formula; space group; case; functional; V/N [Å³/atom]; lab value
ordered Mg0.5Zn0.5O; I41/amd; -; PBEsol+U; 9; -
Ti5Ru; Cmmm; -; HSE; 16; -
LaAuZnSb2; P3m1; -; r²SCAN+SOC; 28; -
Ca2S5O; C2; -; GGA-PBEsol; 21; -
InAlPSb; R3m; +2.4% uniaxial strain along [1-100]; r²SCAN; 28; -
LaTeO; I4/mmm; -; PET-OMAD-S+D3(BJ) (machine-learned potential); 24; -
Zn2SnTe4; P-42m; -; PBEsol+U; 31; -
orthorhombic strontium metaplumbate; Pnma; -; SevenNet-0 (machine-learned potential); 15; volume 14.54 Å³/atom (diffraction)